DFT results

Pb$_2$HfSnO$_6$ (space group P4/mmm) by DFT (PBEsol) => calculated energy band gap 2.41 eV
Ba$_3$ZrHf$_2$O$_9$ (space group P-3m1) by hybrid DFT (HSE06) => calculated energy band gap 5.03 eV
Bi3Fe3S8 (space group R-3m) by r2SCAN+rVV10 => calculated energy band gap 0.00 eV
HfNb$_2$N$_3$ (space group P4/mmm) by WC => calculated energy band gap 0.00 eV
hexagonal H$_2$CdO$_2$ by PBE+D2 => calculated energy band gap 1.66 eV; vs measured: H2CdO2 (P-3m1): band gap 4.45 eV (nanostructure, 40 nm, optical absorption)
3R-WS2 (space group R3m), +1% biaxial strain in the (10-10) plane by GW (G₀W₀@PBE) => calculated energy band gap 1.43 eV; vs measured: unstrained WS2 (3R, R3m): optical gap 2.07 eV
HfV$_3$N$_4$ (space group Cmmm), in the HfTi$_3$N$_4$ lattice by DFT (PBEsol) (remark: doubtful) => calculated energy band gap 0.00 eV
ordered GaP$_{0.5}$As$_{0.5}$ (space group Cm) by hybrid DFT (HSE06) => calculated energy band gap 2.01 eV; vs measured: GaP0.5As0.5 (alloy, F-43m): band gap 2.05 eV
ordered W$_{0.5}$Mo$_{0.5}$O$_2$ (space group Cm), pressurized to 4 GPa by HSE06@PBE => calculated energy band gap 1.60 eV
InGaS2 (space group R3m), -1% biaxial strain in the (0001) plane by HSE06@PBE => calculated energy band gap 1.90 eV
ordered Sc$_{0.5}$Al$_{0.5}$N (space group P4/mmm), (001) biaxial strain, ε$_∥$ = +2%, ε$_⊥$ = 0 by r2SCAN0 => calculated energy band gap 2.97 eV
InB$_7$N$_8$ (space group Amm2) by HSE06@PBE => calculated energy band gap 1.76 eV
Ag$_2$CO$_3$ (space group C2/m), pressurized to 7.5 GPa by HSE06@PBE => calculated energy band gap 1.82 eV; vs measured: Ag2CO3 (monoclinic, P21/m) at ambient pressure: band gap 2.5 eV
Li2HfWO6 (space group R3) by DFT (PBE) => calculated energy band gap 3.19 eV
Ta2O5 (space group Cm), +4.5% uniaxial strain along [001] by HSE06@PBE => calculated energy band gap 4.80 eV; vs measured: unstrained Ta2O5 (phase not stated): band gap 3.9 eV
ZrFeH2 (space group Cmcm) by DFT (r2SCAN) => calculated energy band gap 0.00 eV
Ge5Si2C3 (space group R3m) by DFT (PBE) => calculated energy band gap 0.00 eV
2H-CuGaO$_2$ (space group P6$_3$/mmc) by DFT (PBEsol) => calculated energy band gap 0.95 eV; vs measured: CuGaO2 (delafossite): optical gap 3.6 eV (direct absorption edge)
WSeTe (space group P-6m2), -0.5% isotropic strain within the (0001) plane by LDA (VWN) => calculated energy band gap 0.71 eV
Li2BeSiO4 (space group Pc), +2.25% uniaxial strain along [010], other dimensions held by HSE06@PBE => calculated energy band gap 7.71 eV
InPS$_2$Te$_2$ (space group C2), -3% isotropic strain within the (001) plane by GW (G₀W₀@PBE) => calculated energy band gap 0.76 eV
Pb$_2$BiTaO$_6$ (space group R-3) by DFT (PBE) => calculated energy band gap 1.95 eV
SnZnSSe (space group P3m1) by HSE06@PBE => calculated energy band gap 1.17 eV
Ti2SeS (space group Imm2), +1.5% biaxial strain in the (100) plane by r2SCAN+SOC => calculated energy band gap 0.00 eV